First-principles data

r²SCAN run on Mg4ZnS4Te (space group I-4) finished: density = 2.916 g/cm³, mean distance to the nearest neighbour = 2.439 Å, lattice constant a = 9.100 Å, lattice constant c = 5.755 Å, mean distance from Zn to its 4 nearest neighbours = 2.369 Å, mean distance from Mg to its 4 nearest neighbours = 2.533 Å
revM06 run on cubic sodium antimonide, +1% [001] uniaxial strain finished: calculated smallest direct gap = 2.664 eV, energy relative to the unstrained cell = 0.057 meV/atom, uniaxial stress, positive in tension = 0.116 GPa [experiment: Na3Sb (hexagonal, Na3As type, P63/mmc): band gap = 1.1 eV (n-type)]
HSE run on Ti5NbN6 (space group P-3m1) finished: calculated band gap = 0.00 eV
BEEF-vdW run on Pt3Pd3Ag3In2Ga (space group Cmm2) finished: calculated band gap = 0.00 eV
LDA run on MgNiSi (space group P4/nmm) finished: volume = 14.4 Å³ per atom
HSE run on Hf3ZrAu4Al4 (space group Imm2) finished: calculated band gap = 0.00 eV
r2SCAN+D3(BJ) run on dehydroxylated pyrophyllite (Al2Si4O11) (space group P-1) finished: lattice constant a = 5.180 Å, lattice constant b = 5.186 Å, lattice constant c = 9.388 Å, density = 2.614 g/cm³, mean distance to the nearest neighbour = 1.628 Å, shortest distance from O to its first shell of neighbours = 1.608 Å [experiment: a = 5.191 Å (powder X-ray diffraction, on the paper's own axes)]
BLYP run on CaPtAu2 (space group P4/mmm) finished: lowest optical phonon at the zone centre (negative if imaginary) = 77.83 cm⁻¹
B3LYP run on rock-salt CaTe (space group Fm-3m) finished: calculated band gap = 2.71 eV [experiment: optical gap = 4.1 eV]
WC run on AgScSnO4 (space group I-4) (remark: without LO-TO splitting) finished: top optical phonon = 712 cm⁻¹
LDA run on NaSbN2 (space group R-3m) finished: calculated smallest direct gap = 2.324 eV
r²SCAN run on Mn2HgSeTe2 (space group Cm) (remark: not the ground state) finished: volume = 30.9 Å³ per atom
PET-OMAD-S (machine-learned potential) run on SrCa2Ga (space group P4mm) (remark: without LO-TO splitting) finished: top optical phonon = 155 cm⁻¹
GGA-PBEsol run on lanthanum fluoride selenide (space group P-6m2) finished: bulk modulus = 88 GPa
r2SCAN+rVV10 run on TiRu2RhAl2 (space group Cmmm) finished: density of states within about 0.2 eV of the Fermi level = 0.351 states/eV per atom
rVV10 run on CNH6F (space group R3m), (0001) in-plane biaxial strain of +1.5% (remark: without LO-TO splitting) finished: top optical phonon = 3049 cm⁻¹
GGA-PBEsol run on Ca6Se3O2 (space group C2/m), (001) in-plane biaxial strain of +1% finished: volume = 22.4 Å³ per atom
LDA run on CsRb2MgBr5 (space group Immm), +0.75% biaxial strain in the (100) plane finished: energy relative to the unstrained cell = 0.569 meV/atom, mean in-plane stress, positive in tension = 0.345 GPa
r²SCAN run on CaIrCu (space group Imma) finished: calculated band gap = 0.00 eV
r2SCAN+rVV10 run on MnCu8 (space group I4/mmm) (remark: not the ground state) finished: energy of formation = 0.00 eV per atom
PET-OMAD-S (machine-learned potential) run on MgCdSTe (space group P3m1) finished: mean lattice thermal conductivity at 300 K = 6.128 W/(m K), lattice thermal conductivity across the c axis at 300 K = 6.118 W/(m K), lattice thermal conductivity along the c axis at 300 K = 6.148 W/(m K), mean lattice thermal conductivity at 300 K with a single isotope of each element = 6.296 W/(m K)
PET-OMAD-S (machine-learned potential) run on W2CuCS2 (space group P3m1) finished: volume = 14.1 Å³ per atom
SG4 run on InGa3SbAs3 (space group Pm) finished: energy of formation = -0.17 eV per atom
r²SCAN run on MgSnTe2 (space group R-3m) finished: lattice constant a = 4.375 Å, lattice constant c = 21.45 Å, density = 5.580 g/cm³, mean distance to the nearest neighbour = 3.053 Å
GGA-PBEsol run on Ba4SrAu2S4O4 (space group Immm) finished: mean electron mass = 0.37 electron masses
r²SCAN run on Na2CaGeCl6 (space group R3), under 0.5 GPa finished: calculated smallest direct gap = 4.441 eV
PET-MAD-S 1.6 (machine-learned potential) run on CaRhZn2 (space group R3m) finished: lowest optical phonon at the zone centre (negative if imaginary) = 72.94 cm⁻¹
HSE run on Ti2Ag (space group I4/mmm), -1% uniaxial strain along [001] finished: volume = 17.1 Å³ per atom
HSE run on Li4NBr (space group R-3m) finished: lattice constant a = 3.696 Å, lattice constant c = 20.51 Å, density = 2.498 g/cm³, mean distance to the nearest neighbour = 2.098 Å
HISS run on In2Al4N3P3 (space group P3m1) finished: calculated band gap = 0.83 eV
r²SCAN run on α-tin monosulfide (space group Pnma), (100) in-plane biaxial strain of -2% finished: longest distance from S to its first shell of neighbours = 2.635 Å, strain normal to the (100) plane = 1.399 %
r²SCAN run on Na4BaSb2 (space group R-3m) finished: calculated band gap = 1.36 eV